{"compound": "zirconium indium nitride Zr2InN", "space_group": "#194", "system": "(0001) slab, slab: large", "method": "r2SCAN", "r2SCAN-calculated hydrogen adsorption energy ΔE_H [eV]": -1.532}
{"compound": "Sm2C3N6", "space_group": "#167", "method": "HSE06", "remark": "4f levels left out", "computed direct band gap [eV]": 5.09, "computed SOC-corrected band gap [eV]": 4.96}
{"compound": "scandium zirconium phosphide ScZrP2", "space_group": "#166", "method": "r2SCAN", "magnetic moment [μ_B/atom]": 0.0}
{"compound": "K2HfO3", "space_group": "P63/mcm", "system": "(11-20) surface", "method": "r2SCAN", "IP [eV]": 4.0}
{"compound": "Sc5Ge4", "space_group": "Pnma", "method": "r2SCAN+rVV10", "heat of formation [eV atom⁻¹]": -0.9}
{"compound": "nickel zirconium germanide Ni2ZrGe", "space_group": "#194", "method": "r2SCAN, from the Fermi surface", "⟨ωp⟩ [eV]": 3.59}
{"compound": "Sc4AgIn3", "space_group": "P4/mmm", "system": "(104) surface", "method": "r2SCAN", "work function Φ [eV]": 4.0}
{"compound": "AgMg2InTe4", "space_group": "I-42m", "method": "PBEsol", "heat of formation [eV atom⁻¹]": -0.5}
{"compound": "gallium selenide GaSe2", "space_group": "#2", "system": "neutral gallium vacancy, Ga-rich limit", "method": "r2SCAN+rVV10", "defect formation energy [eV]": 1.7}
{"compound": "Pu-Pt compound Pu2Pt3", "space_group": "#43", "method": "r2SCAN", "mean atomic volume [Å^3/atom]": 21}
{"compound": "columbite-type tin dioxide", "method": "HSE06", "mean atomic volume [Å^3/atom]": 12, "lab value": "SnO2 (P42/mnm): volume 11.92 Å³/atom (diffraction)"}
{"compound": "Fe-Ir compound FeIr", "space_group": "#187", "method": "r2SCAN", "crystallographic density Dx [g cm⁻³]": 15.56, "decomposition energy (negative if stable) [meV per atom]": 108, "cohesive energy per atom [eV atom⁻¹]": 5.99, "DOS(EF) [per eV per atom]": 0.68}
{"compound": "Sm3SiS6Cl", "space_group": "#4", "system": "(001) slab", "method": "r2SCAN", "surface energy γ [J/m^2]": 0.5}
{"compound": "Zr-Co-Zn compound Zr2Co2Zn", "space_group": "#71", "method": "r2SCAN", "magnetic moment [μ_B/atom]": 0.0}
{"compound": "gallium iodate (Ga(IO3)3)", "space_group": "#173", "method": "r2SCAN", "bulk modulus B0 [GPa]": 37}
{"compound": "hafnium zirconium nitride HfZr2N", "space_group": "#36", "method": "LDA", "magnetic moment [μ_B/atom]": 0.0}
{"compound": "Ba-Cu-Ga compound Ba3CuGa2", "space_group": "#15", "system": "(131) slab", "method": "r2SCAN", "surface energy γ [J/m^2]": 0.5}
{"compound": "AlS", "space_group": "R-3m", "method": "r2SCAN+rVV10", "computed band gap Eg [eV]": 1.6}
{"compound": "MgNi15Si8O32", "space_group": "C2/m", "method": "r2SCAN+U", "shear modulus μ [GPa]": 111, "E-modulus [GPa]": 286}
{"compound": "orthorhombic silver indium sulfide", "method": "r2SCAN", "heat of formation [eV atom⁻¹]": -0.6}
{"compound": "Hf-Al compound Hf3Al2", "space_group": "#127", "method": "r2SCAN", "crystallographic density Dx [g cm⁻³]": 9.98, "decomposition energy (negative if stable) [meV per atom]": 47, "cohesive energy per atom [eV atom⁻¹]": 5.62, "DOS(EF) [per eV per atom]": 0.83, "lab value": "Hf3Al2 (P42/mnm): density 9.941 g/cm³ (X-ray)"}
{"compound": "Rb-Ag-Cd compound RbAg4Cd8", "space_group": "#139", "method": "r2SCAN", "mean atomic volume [Å^3/atom]": 22}
{"compound": "beta-gallium oxide", "space_group": "#12", "system": "substitutional magnesium impurity at the gallium site", "method": "r2SCAN, against HSE06's band edges", "defect acceptor level above the valence band edge [eV]": 1.28, "deepest defect energy level (above the VBM or below the CBM, whichever is closer) [eV]": 1.28, "defect-related photoluminescence (PL) peak energy [eV]": 1.79, "classical capture barrier height in the configuration coordinate diagram [eV]": 0.72}
{"compound": "SrMg5Au2", "space_group": "Immm", "method": "r2SCAN", "heat of formation [eV atom⁻¹]": -0.5}
{"compound": "Er2CoSn6", "space_group": "Cmmm", "method": "r2SCAN+rVV10", "remark": "4f moments left out", "magnetic moment [μ_B/atom]": 0.0}
{"compound": "cadmium gallium aluminum telluride CdGaAlTe4", "space_group": "#82", "method": "HSE06+D3", "computed band gap Eg [eV]": 1.8}
{"compound": "Sr-Ga compound Sr2Ga", "space_group": "#62", "method": "r2SCAN+rVV10", "heat of formation [eV atom⁻¹]": -0.3}
{"compound": "thallium indium disulfide-III", "space_group": "#194", "method": "r2SCAN", "bulk modulus B0 [GPa]": 53}
{"compound": "manganochromite (manganese chromite)", "system": "(100) slab", "method": "RPBE", "ΔE_H (RPBE) [eV]": 0.42}
{"compound": "zinc antimonate (ZnSb2O6)", "space_group": "#136", "method": "r2SCAN+rVV10", "heat of formation [eV atom⁻¹]": -1.7}
{"compound": "barium yttrium oxide (BaY2O4)", "space_group": "#62", "method": "HSE06", "heat of formation [eV atom⁻¹]": -3.4}
{"compound": "barium lutetium oxide BaLu2O4", "space_group": "#62", "method": "r2SCAN", "crystallographic density Dx [g cm⁻³]": 8.82, "decomposition energy (negative if stable) [meV per atom]": -1, "cohesive energy per atom [eV atom⁻¹]": 6.73}